SrZn2N2 (strontium zinc nitride) (P-3m1) by HSE06 → computed energy gap 1.66 eV; vs expt.: band gap 1.6 eV (powder)
BaIn2Se4 (barium indium selenide) (P4/nbm) by HSE06 → computed energy gap 2.49 eV; vs expt.: BaIn2Se4 (Fddd): band gap 2.62 eV (single crystal, 11 K, optical energy gap)
CsCuF4 (cesium copper fluoride) (I4/mcm) by r²SCAN → computed energy gap 1.12 eV
K2TeI6 (P42/m) by r²SCAN+rVV10 → computed energy gap 2.13 eV; vs expt.: K2TeI6 (P21/c): optical gap 1.38 eV (optical)
pyrite-type PtO2 by r²SCAN → computed energy gap 0.08 eV; vs expt.: PtO2 (P-3m1): band gap 1.8 eV (nanostructure, quoted from Jin et al.)
intermetallic Ta2Ni3Ir2Pt (Pm) by r²SCAN → computed energy gap 0.00 eV
SiO(SO4) (I2_12_12_1) by r²SCAN → computed energy gap 6.16 eV
LiV2S4 (lithium vanadium sulfide) (C2/m) by r²SCAN → computed energy gap 0.00 eV